DFT results

monoclinic Sn$_{2}$CdMgO$_{4}$ [No. 6] was studied in LDA, where its calculated E$_{gap}$ equals 0.51 eV.
In the lab, unstrained LiIO3 (P63) shows a band gap of 4.0 eV (room-temperature experimental gap). Within WC, hexagonal LiIO$_{3}$ (+2% equibiaxial strain in (0001)) is found to have a calculated E$_{gap}$ of 3.70 eV.
Within HSE, cubic MoBe$_{2}$ [No. 227] (at p = 9 GPa) is found to have a calculated E$_{gap}$ of 0.00 eV.
La2CoHfO6 [Fm-3m] (on the lattice of La2CoTiO6) was studied in HSE, where its calculated E$_{gap}$ equals 0.00 eV.
Experimentally, ZnGeAs2 (I-42d) has a band gap of 1.15 eV (chalcopyrite, 300 K). chalcopyrite ZnGeAs$_{2}$ was studied in HSE03, where its calculated E$_{gap}$ equals 0.88 eV.
When unstrained PdSi (B31, Pnma) is measured, the band gap is 0 eV (a metal, no gap). Within rev-vdW-DF2, MnP-type PdSi [No. 62] (+1.5% equibiaxial strain in (001)) is found to have a calculated E$_{gap}$ of 0.00 eV.
Within r²SCAN, SrBaZr2O6 [P4/mmm] (on the lattice of SrPbZr2O6) is found to have a calculated E$_{gap}$ of 3.85 eV.
rhombohedral Ga$_{7}$Cs [No. 166] (-4.5% [1-100] uniaxial strain) was studied in GGA-PBEsol, where its calculated E$_{gap}$ equals 0.00 eV.
monoclinic CoGe$_{2}$NiSi$_{4}$ [No. 6] was studied in MS2, where its calculated E$_{gap}$ equals 0.00 eV.
Within GGA-PBE, tetragonal CrCuSr$_{2}$O$_{4}$ [No. 123] (remark: not the ground state) is found to have a calculated E$_{gap}$ of 0.00 eV.
In the lab, Al0.75Ga0.25N (alloy, wurtzite, P63mc) shows a band gap of 5.25 eV (film, 300 K, deep-UV photoluminescence). Within HSE, GaAl3N4 [P3m1] is found to have a calculated E$_{gap}$ of 4.71 eV.
Experiment gives unstrained TiBaO3 (Pm-3m) a band gap of 3.41 eV (thermal gap from high-temperature equilibrium conductivity (above 600 C), conductivity minimum vs PO2). Within HSE, cubic perovskite TiBaO$_{3}$ (+2.4% equibiaxial strain in (001)) is found to have a calculated E$_{gap}$ of 2.84 eV.